CsRbH2 in P4/mmm by r2SCAN → incompressibility 15 GPa
fluorite-type AuIn2 by LDA → incompressibility 79 GPa
hexagonal GaN by PBE → incompressibility 170 GPa [observed: bulk modulus = 210 GPa (hexagonal, Voigt average of measured single-crystal stiffnesses)]
trigonal Ga5InAs6 (gallium indium arsenide) in P3m1 by PET-OMat-S (machine-learned potential) → incompressibility 56 GPa
cubic CaSnO3 (calcium tin oxide) in Pm-3m, on the lattice of SrSnO3 by CHGNet 0.3.0 (machine-learned potential) → incompressibility 134 GPa [observed: CaSnO3 (Pnma): bulk modulus = 163 GPa (high-pressure diffraction)]
orthorhombic MgCdH3F in Amm2 by PET-MAD-S 1.6 (machine-learned potential) (remark: doubtful: the cell is unstable against strain in DFT) → incompressibility 55 GPa
trigonal HgZn3S3Se in P3m1 by Stillinger-Weber (force field) → incompressibility 82 GPa
orthorhombic YAgSTe in Pmm2 by PET-OMat-S+D3(BJ) (machine-learned potential) → incompressibility 48 GPa